First-principles data

1. Al₅CoTa (space group P4/mmm, No. 123): PET-OMat-S (machine-learned potential) VRH shear modulus G 69.10 GPa, Young's modulus (Voigt–Reuss–Hill average) 173.3 GPa, elastic constant C11 198.7 GPa, elastic constant C12 70.30 GPa, elastic constant C13 73.56 GPa, elastic constant C33 229.0 GPa
2. Co₅Mo₂Rh (space group Amm2, No. 38): HSE06 net spin moment 0.81 μB/atom
3. PtW₈ (space group I4/mmm, No. 139), under an applied pressure of 8 GPa: r2SCAN relative volume change -2.424 %
4. ordered Al₀.₆Ga₀.₄N (space group I-4m2, No. 119): SevenNet-l3i5 (machine-learned potential) bulk elastic modulus 188 GPa
5. Nb₂O₆Sc (space group P-1, No. 2): r2SCAN-L density of states within about 0.4 eV of the Fermi energy 0.409 states/eV per atom
6. Al₃NbRu₃Ti (space group Pmm2, No. 25): r2SCAN volume per atom 14.8 Å3/atom
7. As₃Lu₆P₂Sb (space group Cm, No. 8): r2SCAN+D3(BJ)-ATM calculated VBM–CBM gap 0.00 eV
8. AuBaScTe₃ (space group Cmcm, No. 63), under biaxial strain of -2.4% in the (001) plane: HSE06 calculated VBM–CBM gap 0.87 eV
9. ordered Hf₀.₂₅Ti₀.₇₅S₂ (space group C2/m, No. 12): MACE-MPA-0 (machine-learned potential) (remark: doubtful: it relaxed to a cell whose proportions differ from the given one's by over 8%) volume per atom 20.4 Å3/atom
10. FeNb₂V₃ (space group R-3m, No. 166), under biaxial strain of +0.8% in the (0001) plane: r2SCAN a-axis length 5.068 angstrom, c 11.80 angstrom, crystal density 7.487 g/cm3, average nearest-neighbor distance ⟨dNN⟩ 2.585 angstrom, shortest V nearest-neighbour distance 2.451 angstrom, maximum first-shell bond length around vanadium 2.534 angstrom
11. rutile O₂W: OFR2 volume per atom 11.0 Å3/atom; vs measured: O2W (P21/c): volume = 11.09 Å³/atom (diffraction)
12. CGaV₂ MAX phase, under biaxial strain of +1% in the (0001) plane: HSE12 density of states within about 0.2 eV of the Fermi energy 0.380 states/eV per atom, strain energy 3.055 meV atom⁻¹, ⟨σ∥⟩ (tension positive) 3.859 GPa
13. AsCoPt (space group F-43m, No. 216): r2SCAN crystal density 11.93 g/cm3, average nearest-neighbor distance ⟨dNN⟩ 2.459 angstrom, a-axis length 5.679 angstrom, avg. NN distance at the Pt site (4 neighbors) 2.459 angstrom
14. Pb5S2SeTe2 (space group I4mm), at 1.5 GPa: LDA calculated minimum direct band gap 0.455 eV
15. BeHg₂SeTe₂ (space group Cm, No. 8): HSE12 calculated minimum direct band gap 0.832 eV
16. AlNb₂Ru₄Ti (space group R-3m, No. 166): optB88-vdW calculated VBM–CBM gap 0.00 eV